DFT results

* L10 PdPt (space group P4/mmm): EAM (force field) Voigt–Reuss–Hill shear modulus 63.99 GPa, modulus of elasticity (Hill average) 177.8 GPa, mixing energy relative to Pd and Pt in the Fm-3m structure 12.12 meV/atom, Poisson's ratio (Hill) 0.390, aggregate compressional wave velocity V$_{P}$ 4.566 km/s, transverse sound velocity v$_{t}$ of the polycrystalline aggregate 1.941 km/s
* Mg$_{5}$ZnS$_{2}$Se$_{3}$Te (space group Pm): PBEsol formation energy -1.09 eV/atom
* SnSi$_{2}$CGe$_{2}$ (space group Cm): PBE shortest interatomic distance d$_{min}$ 1.905 Å
* PtZnO2 (space group P4/nmm), sheet, 2 layers: LAK (remark: doubtful: the result may have an error that comes from the set-up or the analysis) CBM effective mass 0.20 m_0
* NbN(1 1 0) slab (space group I4$_{1}$md), 6.2 Å thick layer: PBE valence band maximum below the vacuum level 2.93 eV
* Ge-IV, substitutional B (B$_\text{Ge}$), sublattice concentration 1/32: GFN1-xTB (tight binding) density of electronic states g(E) within roughly 0.4 eV on either side of the Fermi level 0.199 states/eV per atom
* GeSi8C3 (space group Cm), neutral Si vacancy (site 4 of 8), 36-atom cell: PBE density of electronic states g(E) within roughly 0.4 eV on either side of the Fermi level 0.155 states/eV per atom
* 2H-SnS2 (space group P-3m1), sheet, 3 layers: PBEsol+D3 conduction band minimum below the vacuum level 5.17 eV [measured: SnS2 (P-3m1): electron affinity = 4.2 eV]
* Mg$_{2}$ZrO$_{4}$ (space group I-42d), O-site N (N$_\text{O}$), dopant: N, 12.5%: PBE theoretical largest eigenvalue gap in the neighborhood of the Fermi level 1.831 eV, theoretical energy of the lowest unoccupied state relative to the highest occupied state 0.940 eV
* CuI (space group P3m1), atomically thin sheet, 2-layer stack: PBE+D3(BJ) CBM effective mass 0.30 m_0
* Ba2GeSi (space group Amm2), neutral Ge-on-Si antisite, 28-atom cell: PBE density of electronic states g(E) within roughly 0.4 eV on either side of the Fermi level 0.387 states/eV per atom
* TiIrSi2 (space group P21/m), (001) surface, 12.0 Å film: WC (remark: doubtful: it includes the strain energy of another functional's geometry) E$_{surf}$ 2.04 J/m2
* NiAs-type CrTe (space group P6$_{3}$/mmc): PBEsol cell volume per atom 21.5 A^3/atom [measured: volume = 21.31 Å³/atom (diffraction)]
* HfZr7O16 (space group P1): PBE (remark: doubtful: it includes the strain energy of another functional's geometry) mixing energy relative to HfO$_{2}$ and ZrO$_{2}$ in the Pbca structure 0.012 meV/atom
* C38-type MnAlGe: PBEsol density of electronic states g(E) within roughly 0.4 eV on either side of the Fermi level 0.508 states/eV per atom, spin polarization ratio near the Fermi energy -36.83 %, maximum atom-resolved spin moment 1.783 Bohr magnetons [measured: ordered moment = 1.4 μB (powder, for Mn, neutron diffraction)]
* Al$_{2}$SeS (space group P3m1), atomically thin sheet, number of layers: 1: LDA conduction band minimum below the vacuum level 4.25 eV
* NbNiSi(1 1 0) slab (space group F-43m), 8.0 Å thick layer: WC density of electronic states g(E) within roughly 0.2 eV on either side of the Fermi level 0.446 states/eV per atom
* In$_{3}$Ga$_{2}$AlP$_{6}$ (space group Cm): r2SCAN theoretical largest eigenvalue gap in the neighborhood of the Fermi level 1.401 eV, theoretical energy of the lowest unoccupied state relative to the highest occupied state 1.401 eV
* rock-salt ZnO (space group Fm-3m), (110) surface, 9.2 Å film: rigid-ion Morse (force field) E$_{surf}$ 1.94 J/m2
* Tl$_{3}$InS$_{4}$ (space group I422): vdW-DF formation energy -0.36 eV/atom
* WMoN$_{2}$(1 0 0) slab (space group Pmm2), 4.3 Å thick layer: PBEsol mean NN distance 2.081 Å, separation of the film's two opposite outermost atomic planes 2.691 Å, shortest interatomic distance d$_{min}$ 2.046 Å
* Ba$_{2}$ZrTiO$_{6}$ (space group Fm-3m), neutral Ba monovacancy (V$_\text{Ba}$), vs. pure elements, 40 atoms/cell: PBE (remark: doubtful: it includes the strain energy of another functional's geometry) defect formation enthalpy ΔH$_{f}$ 8.21 eV
* Hg2Zn2Se2TeS (space group R3m), (11-20) surface, 6.4 Å film: PBE valence band maximum below the vacuum level 5.51 eV
* Sc$_{2}$AlN$_{3}$ (space group P-3m1), Al-site Si (Si$_\text{Al}$), sublattice concentration 1/4: PBEsol cell parameter a 3.053 Å, lattice constant c 7.501 Å, mean dopant-site bond length (CN = 6) 2.016 Å, ΔV$_{atom}$/V$_{atom}$ -1.431 %
* WSSe (space group P-3m1), atomically thin sheet, 3-layer stack: LDA theoretical direct band gap 1.799 eV [measured: WSSe (alloy, P63/mmc): optical gap = 1.77 eV (1 layer, micro-photoluminescence peak)]
* Mg$_{3}$ZnO$_{4}$(11-20) slab (space group R-3m), 4.5 Å thick layer: PBE valence band maximum below the vacuum level 4.34 eV
* Ga$_{4}$AlP$_{4}$As(1 0 0) slab (space group Imm2), 5.8 Å thick layer: PBE+D3(BJ) conduction band minimum below the vacuum level 5.10 eV
* BaCu$_{2}$As$_{2}$ (space group I4/mmm), As-site Sb (Sb$_\text{As}$), sublattice concentration 1/10: PBEsol density of electronic states g(E) within roughly 0.4 eV on either side of the Fermi level 0.421 states/eV per atom
* HfTaNb$_{2}$C$_{4}$ (space group P4mm): r2SCAN density of electronic states g(E) within roughly 0.4 eV on either side of the Fermi level 0.300 states/eV per atom
* LiGaSe$_{2}$ (space group I-42d): r2SCAN formation energy -1.07 eV/atom
* Si4GeC3 (space group P-43m): LDA cell volume per atom 12.3 A^3/atom
* TiRuO$_{4}$ (space group Cmmm): PBE net spin moment 0.23 μB per atom